| formula | space group | experimental value | functional | result |
|---|---|---|---|---|
| α-LiGaO2 | R-3m | LiGaO2 (Pna21): band gap = 5.2 eV; LiGaO2 (orthorhombic, class 2mm, Pna21): density = 4.19 g/cm³ | HSE06 hybrid DFT | calculated lowest direct bandgap 6.15 eV; density 5.13 g/cm^3; signed distance to the hull of all other phases (positive above) 62 meV per atom |
| rhombohedral Rb3Mo2Cl9 | R3m | - | r2SCAN meta-GGA | site magnetic moment (max.) 1.70 Bohr magnetons; saturation magnetic polarisation Js 0.00 T; energy gain of the FM state over the most stable alternative spin configuration -412.7 meV per magnetic atom |
| orthorhombic lead iodide | Cmmm | PbI2 (R-3m): volume = 41.84 Å³/atom (diffraction) | GGA-PBE | V/N 47.5 Å³ per atom |
| Eu3Cu2P2N | R-3m | - | r2SCAN+U | total-energy difference between valence configurations (trivalent minus divalent) 0.19 eV per ion; volume contraction on going from the divalent to the trivalent state 9.8 % |